Calculated properties

At the DFT (PBEsol) level, selenium incorporated on the arsenic sublattice (SeAs) in K2GeAs2 (space group Ibam) (12.5% Se-doped) shows a lattice parameter a of 6.960 angstrom, a b of 13.27 angstrom, a unit-cell parameter c of 6.549 angstrom, an average distance from the dopant site to its 2 nearest neighbors of 2.649 angstrom and a volume change per atom of 0.180 %.
According to r2SCAN+D3(BJ), Ga4In2Se3S3 (space group Cm) has a lattice parameter a of 19.55 angstrom, a b of 3.744 angstrom, a unit-cell parameter c of 8.339 angstrom, a D_calc of 4.734 g/cc, a ⟨dNN⟩ of 2.406 angstrom and a lattice parameter β (conventional cell) of 104.7 degrees.
According to r2SCAN meta-GGA, lead incorporated on the titanium sublattice (PbTi) (site 2 of 2) in TaTi2HfSi8 (space group Pm) (1-in-4 replacement) has a lattice parameter a of 7.280 angstrom, a b of 3.621 angstrom, a unit-cell parameter c of 7.457 angstrom, an average distance from the dopant site to its 10 nearest neighbors of 2.905 angstrom and a volume change per atom of 6.942 %.
According to DFT (PBE), NbLaBa2O6 (space group C2/m) has a lattice parameter a of 10.61 angstrom, a b of 6.138 angstrom, a unit-cell parameter c of 6.205 angstrom, a D_calc of 6.054 g/cc, a ⟨dNN⟩ of 2.199 angstrom and a lattice parameter β (conventional cell) of 125.1 degrees.
At the DFT (PBEsol) level, gallium incorporated on the cadmium sublattice (GaCd) in CdMgSTe (space group R3m) (1-in-7 replacement) shows a lattice parameter a of 4.318 angstrom, a unit-cell parameter c of 21.03 angstrom, an average distance from the dopant site to its 4 nearest neighbors of 2.515 angstrom and a volume change per atom of -0.163 %.
According to r2SCAN meta-GGA, Os2ThB2 (space group Fddd) has a lattice parameter a of 6.596 angstrom, a b of 9.078 angstrom and a unit-cell parameter c of 10.13 angstrom.
At the DFT (PBEsol) level, V2CoO4 spinel (remark: doubtful) shows a lattice parameter a of 8.238 angstrom. Experimentally, it has a = 8.407 Å (cubic spinel, powder, diffraction).
According to DFT (PBE), thiospinel Ti2CuS4 has a lattice parameter a of 10.02 angstrom. Experiment gives it a = 9.994 Å (spinel).